Calculated properties

At the HSEsol+SOC level, PtPdGeSi (space group Pmn2₁, #31) (on the lattice of PtNiGeSi) shows a calculated bandgap energy of 0.00 eV. According to r2SCAN+SOC, ZnSnBi₂ (space group I4̄2d, #122) (+1.5% uniaxial strain along [001], other dimensions held) has a DOS within ~0.2 eV of EF of 0.118 states/eV per atom, a strain energy of 1.281 meV atom⁻¹ and a tension-positive uniaxial stress of 0.775 GPa. At the HSE06 level, NbTi5C3N3 (space group P4mm) shows a DOS within ~0.4 eV of EF of 0.257 states/eV per atom. At the vdW-DF3-opt2 level, Na2CsNbO4 (space group I-42m) (-2% biaxial strain in the (001) plane) shows a strain energy of 4.275 meV atom⁻¹ and an average in-plane normal stress (+ tensile, − compressive) of -1.867 GPa. At the MACE-MPA-0 (machine-learned potential) level, orthorhombic GdScO₃ shows an average volume per atom of 12.7 Å^3/atom. Measurements on it find a volume of 12.47 Å³/atom (diffraction). At the HSE06 level, ZrNbSi₂O₇ (space group C2, #5) (on the lattice of ZrVSi2O7) (remark: doubtful: a missing or small moment may come from starting with too little spin, or none) shows a calculated bandgap energy of 0.00 eV. According to PBEsol, Ni₃Ge (space group P6₃/mmc, #194) has an average volume per atom of 11.0 Å^3/atom. According to vdW-DF3-opt2, BaCu₂Al (space group R3̄m, #166) has an average volume per atom of 22.4 Å^3/atom. At the HSE06 level, MnTiF6 (space group Fm-3m) (+2% uniaxial strain along [111]) shows an average volume per atom of 15.8 Å^3/atom. According to HSE06, Ba₂AlTaO₆ (space group Fm3̄m, #225) has an E_f of -3.11 eV per atom. At the r2SCAN+D3(BJ) level, SrV₂O₆ (space group C2/m, #12) (+2.4% biaxial strain in the (010) plane, other dimensions held) shows a static dielectric constant κ of 19.6. At the HSE06 level, RbIrTe2 (space group P63/mmc) shows a calculated minimum direct band gap of 1.573 eV and a hole conductivity effective mass (directional harmonic mean) of 0.711 m_0.